Calculated properties

CTiO4 (F-43m) / GW (G0W0 from PBE) / calculated minimum vertical band gap: 6.437 eV
Cu1 O2 Zn1 (R3̄m, No. 166), at 12 GPa / PBE+U / density of electronic states g(E) within roughly 0.2 eV on either side of the Fermi level: 0.487 states/eV per atom / average Fermi velocity: 2.433 10⁵ m/s / near-EF spin polarization: -100 % / maximum local spin moment: 0.560 μ_B
HfZrNb4N6 (C2/m) / PBEsol / calculated energy gap: 0.00 eV
ordered Si₀.₅Ge₀.₅ (P3m1, No. 156), +2.25% shear strain between [1-100] and [0001] / GFN1-xTB (tight binding) (remark: doubtful: the gap is so narrow that the bands may be inverted) / effective mass of electrons: 0.30 m_e
fluorite-type Al₂Cu / MS2 / density of electronic states g(E) within roughly 0.2 eV on either side of the Fermi level: 0.277 states/eV per atom / average Fermi velocity: 11.62 10⁵ m/s
Ga1 N4 Sc1 Y2 (P3m1, No. 156), at 3 GPa / PET-MAD-S 1.6 (machine-learned potential) / volume: 14.9 Å³ per atom
Al1 Cu2 In1 O4 (C2/m, No. 12) / PBE / effective mass of electrons: 0.52 m_e
Co1 Ga2 (P4/mmm, No. 123) / PBE (remark: doubtful) / crystal density: 7.495 g/cc
Mn1 O6 Sr2 Zr1 (P4/mmm, No. 123) / PET-OMat-S (machine-learned potential) (remark: not the ground state) / C44: 79.09 GPa
Li1 S1 Sc1 Te1 (Pmm2, No. 25), -1% biaxial strain in the (001) plane / revTPSS / volume: 22.1 Å³ per atom
YbMg2Bi2 (P-3m1), +2.4% biaxial strain in the (0001) plane / HSE06 (remark: 4f levels left out) / calculated minimum vertical band gap: 0.589 eV [expt.: unstrained YbMg2Bi2 (P-3m1): band gap = 0.3 eV (powder, thermal gap from Arrhenius fit of intrinsic resistivity)]
Ag1 S1 Sb1 Se1 (R3m, No. 160) / LDA / hole eff. mass (directional harmonic avg.): 0.167 m_e
B2 Hf1 Mg1 O6 (R3̄, No. 148) / HSE03 / calculated energy gap: 6.53 eV
ordered Sn₀.₂₅Si₀.₇₅ (P4̄m2, No. 115) / PBE / wavenumber of the lowest-lying optical phonon at the Brillouin zone centre (negative if imaginary): 97.54 cm^-1
P, sheet / PBEsol / conduction band minimum below the vacuum level: 4.26 eV
Ni5 Pd3 (Pm, No. 6), -1.2% biaxial strain in the (001) plane / MEAM (force field) / strain energy: 4.556 meV/atom / average of the two in-plane principal stresses (tension taken as positive): -4.962 GPa
Co1 Ge1 Pt3 Si3 (Pm, No. 6) / PET-OMat-S (machine-learned potential) / volume: 14.8 Å³ per atom
CdZnS2 (P3m1) / LDA / enthalpy of formation: -0.77 eV/atom
Li1 Na1 Sc2 Se4 (P4/mmm, No. 123) / AM05 / volume: 20.5 Å³ per atom
molybdenum phosphide (P6̄m2, No. 187), -3% biaxial strain in the (10-10) plane / revPBE / density of electronic states g(E) within roughly 0.2 eV on either side of the Fermi level: 0.424 states/eV per atom / average Fermi velocity: 5.812 10⁵ m/s / strain energy: 38.55 meV/atom / average of the two in-plane principal stresses (tension taken as positive): -14.24 GPa
As4 In1 Sc2 Y1 (I4/mmm, No. 139) / PBEsol / crystal density: 5.637 g/cc / ⟨dNN⟩: 2.791 Å / lattice constant a: 5.585 Å / length of lattice vector c: 11.21 Å / mean As-site bond distance (CN = 6): 2.796 Å
Na4 O3 Sn1 (Cc, No. 9), -0.8% biaxial strain in the (100) plane / PBEsol+D3(BJ) / volume: 15.8 Å³ per atom
C2 Si1 Ta1 (R3m, No. 160), on the lattice of TiSiC2 / PBEsol / C13: 157.5 GPa / C33: 450.1 GPa / C44: 49.80 GPa / VRH Poisson's ratio: 0.338 / isotropic aggregate VP: 6.702 km s⁻¹ / polycrystalline transverse sound velocity: 3.320 km s⁻¹
monoclinic CoSb2 (P21/c), -2.4% uniaxial strain along [100] / PBEsol / lattice constant a: 6.284 Å / length of lattice vector b: 6.349 Å / length of lattice vector c: 6.463 Å / crystal density: 8.649 g/cc / ⟨dNN⟩: 2.495 Å / minimum distance from Co to its nearest neighbors: 2.473 Å [expt.: CoSb2 (P21/c): a = 6.508, b = 6.388, c = 6.543 Å (powder, on the paper's own axes); unstrained CoSb2 (P21/c): density = 8.34 g/cm³ (300 K)]
sphalerite-type cadmium telluride / LDA / Hill shear modulus: 15.01 GPa / Young's modulus (Voigt–Reuss–Hill average): 40.63 GPa / C11: 58.27 GPa / C12: 40.01 GPa / C44: 20.96 GPa [expt.: shear modulus = 14.2 GPa, Young's modulus = 38.4 GPa, C11 = 53.8 GPa (single crystal, 300 K), C12 = 36.1 GPa, C44 = 19.57 GPa (cubic, single crystal, 77 K, constant electric field)]
bismuth pentafluoride (I4/m, No. 87) / PBE+D3(BJ) (remark: without LO-TO splitting) / highest phonon wavenumber at q = 0 (without LO–TO splitting): 563 cm^-1 [expt.: highest zone-centre phonon = 618 cm⁻¹ (powder, 293 K, infrared spectroscopy)]
Co11 Ta5 (P4mm, No. 99) / EAM (force field) / wavenumber of the lowest-lying optical phonon at the Brillouin zone centre (negative if imaginary): 63.26 cm^-1
Ba2 O6 Sn1 Ti1 (P4/mmm, No. 123), +2% uniaxial strain along [001] / r2SCAN / strain energy: 3.649 meV/atom / uniaxial tensile stress (negative in compression): 4.487 GPa
MgZnO2 (P3m1) / LDA / lattice constant a: 3.230 Å / length of lattice vector c: 20.30 Å / crystal density: 4.406 g/cc / ⟨dNN⟩: 1.951 Å / minimum distance from O to its nearest neighbors: 1.941 Å / distance from O to its farthest first-shell neighbor: 1.968 Å
ordered WS₀.₇₅Se₁.₂₅ (P3m1, No. 156), +2.25% uniaxial strain along [0001], other dimensions held / r²SCAN+D3(BJ) / ⟨dNN⟩: 2.481 Å / minimum distance from W to its nearest neighbors: 2.417 Å / distance from W to its farthest first-shell neighbor: 2.529 Å
ZrTa3Si4 (Pmm2) / PET-OMat-S (machine-learned potential) (remark: without LO-TO splitting) / highest phonon wavenumber at q = 0 (without LO–TO splitting): 393 cm^-1
Hf2 O6 Pb1 Sr1 (P4/mmm, No. 123), at 12 GPa / HSE06 / calculated energy gap: 4.80 eV